Computed values

PET-OMAD-S (machine-learned potential) gives MgHg2ZnSe4 [R3m] a frequency of the lowest Γ-point optical mode (negative values denote imaginary frequencies) of 19.50 cm⁻¹. DFT-HSE06 gives cubic Ga3BN4 [P-43m] a mean atomic volume of 10 Å³ per atom. DFT-PBEsol gives tetragonal GaW2Ta [P4/mmm] (with the lattice vectors of TaV2Ga) an electron-phonon resistivity at 300 K of 23 μΩ cm. MACE-MPA-0 (machine-learned potential) gives tetragonal Zr3ScGe2 [P-4m2] a mean atomic volume of 20 Å³ per atom. DFT-HSE06 gives orthorhombic TaW3Se4Te4 [Pmm2] a D(E) averaged from about 0.4 eV below to about 0.4 eV above EF of 0.180 states/eV per atom. DFT-r2SCAN gives Ta2O5 [Cmmm] a frequency of the lowest Γ-point optical mode (negative values denote imaginary frequencies) of -33.53 cm⁻¹. DFT-r2SCAN gives LTO CuLa2O4 (remark: without LO-TO splitting) an ω_max(Γ) of 659 cm⁻¹. In experiments on it, the highest zone-centre phonon is 684 cm⁻¹ (10 K, infrared reflectance with Kramers-Kronig analysis). MACE-MPA-0+D3(BJ) (machine-learned potential) gives trigonal Zn5MgSe6 [P3m1] a K0 of 63 GPa. WC predicts that cubic ZnAuZrMg [F-43m] (with the lattice vectors of MgZrAuAg) (remark: without LO-TO splitting) has an ω_max(Γ) of 240 cm⁻¹. DFT-HSE06 gives tetragonal PtRh2YB [P4/mmm] a formation enthalpy of -1.1 eV/atom. DFT-r2SCAN gives rhombohedral In4Ag2Ni [R-3m] (remark: without LO-TO splitting) an ω_max(Γ) of 213 cm⁻¹. DFT-r2SCAN gives rhombohedral AgBi4LaS8 [R3m] a frequency of the lowest Γ-point optical mode (negative values denote imaginary frequencies) of 35.37 cm⁻¹. DFT-r2SCAN gives CuAgMnSbS4 [I-4] (remark: doubtful: the cell and its end members may not have kept one structure) a mixing energy relative to Cu2MnSbS4 and Ag2MnSbS4 in the I-42m structure of -2.844 meV/atom. DFT-r2SCAN predicts that Y3IrZn2 [P4/mmm] has an out-of-plane (c-axis) ρλ product of 22.92 10⁻¹⁶ Ω m². DFT-PBEsol predicts that TaNbZnNi [P4mm] has a frequency of the lowest Γ-point optical mode (negative values denote imaginary frequencies) of 102.8 cm⁻¹, a phonon-limited basal-plane resistivity at 300 K of 33.50 μΩ cm, an e-ph resistivity at 300 K (I ∥ c) of 31.46 μΩ cm, an electron-phonon coupling constant λ of 0.854 and a mean free path le of conduction electrons at 300 K of 3.572 nm. DFT (LDA) predicts that Zn4SeS2Te [I-4] (+2% biaxial strain in the (100) plane, other dimensions held) has a calculated lowest direct band-gap energy E_dir of 1.119 eV.